Calculated properties

Formula, Space group, Case, observed, Method, Remark, Result
AgAl6, C2/m, -, -, DFT (LDA), doubtful, average DOS within approximately ±0.4 eV of the Fermi level 0.370 states/eV per atom
As2BaNi2 (110) surface, C2/m, 11.8 Å thick, -, DFT-PBE, -, E_surf 0.6 J/m²
AsGaInP (11-20) surface, R3m, 6.2 Å thick, -, HSE06@PBE, -, theoretical VBM–CBM gap 1.1 eV
AlGaP2, Cm, "Zn_Ga (site 2 of 2), 12.5% Zn substitution", -, DFT-PBE, -, unit-cell edge length a 14.46 Å; b lattice parameter 3.878 Å; c-axis length 6.710 Å; average bond length at the dopant site (4 nearest neighbors) 2.377 Å; volumetric strain based on volume per atom -0.168 %
WPt, P4/mmm, "(110) surface, 11.6 Å film", -, DFT-PBEsol, doubtful: it includes the strain energy of another functional's geometry, E_surf 3.0 J/m²
In4S4TeSe, P1, -, -, DFT-PBE, -, average distance from Te to its 4 nearest neighbors 2.920 Å
AlAsGaSb, P3m1, "O_As (next to 4 Al), 25% O substitution", -, DFT-PBEsol, -, theoretical ε(lowest unoccupied) − ε(highest occupied) 0.000 eV
BIn2PSb2 (11-20) surface, P3m1, 6.3 Å thick, -, DFT-PBE, -, work function Φ 4.1 eV
ilmenite-type manganese metagermanate, R-3, -, "ordered moment 4.6 μB (for Mn, 4.2 K, time-of-flight neutron powder diffraction)", DFT-PBEsol, -, largest local magnetic moment (spin contribution) 4.377 Bohr magnetons
vacancy-ordered double perovskite rubidium hexachlorotellurate(IV), -, "(111) face, 12.2 Å thick", -, DFT-r2SCAN, -, CBM depth below vacuum 3.5 eV
Al2As5Ga2In (11-20) surface, R3m, 6.2 Å thick, -, PET-MAD-S 1.6+D3(BJ) (machine-learned potential), -, E_surf 0.9 J/m²
InGaNSb, R3m, "(11-20) surface, 7.8 Å film", -, DFT-PBE, -, CBM depth below vacuum 4.2 eV
Cu2O (dicopper oxide), R-3m, "neutral Va_O, 24-site supercell", "undoped Cu2O (phase not stated): band gap 2.17 eV (2 K, direct)", DFT-HSE06, -, theoretical largest eigenvalue gap in the neighborhood of the Fermi level 2.700 eV; theoretical ε(lowest unoccupied) − ε(highest occupied) 2.700 eV
orthorhombic magnesium silicon nitride, -, "neutral Si_Mg, 32-atom supercell, elemental reference states", -, DFT (LDA), doubtful: it includes the strain energy of another functional's geometry, formation energy 4.2 eV
CdPbSeTe, R3m, "neutral Va_Pb, 28-atom supercell, +3% in-plane biaxial strain, (0001)-oriented in the ordered crystal's frame, pure-element reservoirs", -, DFT-r2SCAN, doubtful: it includes the strain energy of another functional's geometry, formation energy 1.9 eV
CdGe2Li2Sn, R3m, "neutral Ge_Sn, 24-atom supercell, elemental reference states", -, DFT-PBE, doubtful: it includes the strain energy of another functional's geometry, formation energy 0.1 eV
Cl2HfN2Zr, R3m, "ultrathin sheet, 1L nanosheet", -, SevenNet-l3i5+D3(BJ) (machine-learned potential), -, cleavage energy 0.3 J/m²
Ge5MgO6, -, ultrathin sheet, -, DFT-PBEsol, -, average nearest-neighbor distance 2.012 Å; thickness between the outermost atoms 2.041 Å; unit-cell edge length a 5.151 Å; b lattice parameter 15.44 Å; average distance from Ge to its 4 nearest neighbors 2.077 Å
LiZnP, F-43m, -, -, DFT-PBEsol, -, reciprocal of the direction-averaged inverse hole effective mass 0.218 m₀; isotropic shear modulus μ (Hill approximation) 55.07 GPa; E_Hill 131.1 GPa; elastic stiffness constant C11 135.1 GPa; elastic stiffness constant C12 38.22 GPa; elastic stiffness constant C44 59.97 GPa
Hf4Ni4PbSi3, P-43m, "neutral Pb_Ni, 24-site supercell", -, DFT-PBE, -, theoretical ε(lowest unoccupied) − ε(highest occupied) 0.000 eV
GeO8SiSnZr, I-4, -, -, DFT-PBEsol, -, density ρ 5.992 g/cm³; average nearest-neighbor distance 1.788 Å; unit-cell edge length a 4.772 Å; c-axis length 10.68 Å; average distance from Zr to its 8 nearest neighbors 2.194 Å; average distance from Sn to its 8 nearest neighbors 2.213 Å
GeN4Si2 (010) surface, P2_1/m, 4.4 Å thick, -, DFT-PBEsol, -, CBM depth below vacuum 5.2 eV
ZrN, -, "(10-10) film, about 8 Å thick, with V for the outermost Zr", -, DFT-r2SCAN, doubtful, work function Φ 3.3 eV
Cs2F6PbSn, P4/mmm, -, -, PBEsol+D3(BJ), doubtful: it includes the strain energy of another functional's geometry, enthalpy of mixing ΔH_mix from the Pm-3m end members CsPbF3 and CsSnF3 -0.002 meV atom⁻¹